DFT results

Q: What does RPBE give for Al₂CoRu [P4/mmm]?
A: The average volume per atom is 13.0 Å3/atom.

Q: What does DFT-PBE give for ordered Mg₀.₅Hg₀.₂₅Zn₀.₂₅Te [C2]?
A: The average volume per atom is 33.7 Å3/atom.

Q: What does DFT-PBE give for ordered RuGe₀.₅Si₀.₅ [P2₁]?
A: The average volume per atom is 14.0 Å3/atom.

Q: What does PBE+D3 give for Mg4SnSiO8 [F-43m]?
A: The average volume per atom is 10.6 Å3/atom.

Q: What does EAM (force field) give for W₃Ni [Pm3̄m]?
A: The average volume per atom is 15.9 Å3/atom.

Task: estimate the EAM (force field) result for Mo₆CoAl [Pm3̄].
Answer: average volume per atom 15.9 Å3/atom

Q: What does revTPSS give for ordered In₀.₅Ga₀.₅S₀.₅Te₀.₅ [C2]?
A: The average volume per atom is 26.5 Å3/atom.

Q: What does PBE+D3(BJ) give for NbWMo₂O₈ [P1]?
A: The average volume per atom is 11.6 Å3/atom.

Task: estimate the r2SCAN+D3(BJ) result for Pd₃P₂S₈ [P3̄m1].
Answer: average volume per atom 22.7 Å3/atom
Experimentally, it has a volume of 22.54 Å³/atom (diffraction).

Q: What does PBE+D3(BJ) give for ordered W₀.₅Mo₀.₅S₂ [C2/m]?
A: The average volume per atom is 17.3 Å3/atom.

Q: What does AM05 give for Cu₃Ni [Pm3̄m]?
A: The average volume per atom is 10.9 Å3/atom.

Q: What does DFT-r2SCAN give for behierite (BTaO₄)?
A: The average volume per atom is 8.8 Å3/atom.
Measurements on it find a volume of 8.82 Å³/atom (diffraction).

Task: estimate the DFT-PBEsol result for Sn₃MgO₄ [P1̄].
Answer: average volume per atom 17.0 Å3/atom

Q: What does rigid-ion Morse (force field) give for CaCoSi2O6 [C2/c]?
A: The average volume per atom is 11.3 Å3/atom.
When it is measured, the volume is 11.09 Å³/atom (diffraction).

Q: What does DFT-PBE give for orthorhombic Mo₂C?
A: The average volume per atom is 12.5 Å3/atom.

Q: What does DFT-PBE give for KAgIn₂Se₄ [I4̄]?
A: The average volume per atom is 32.2 Å3/atom.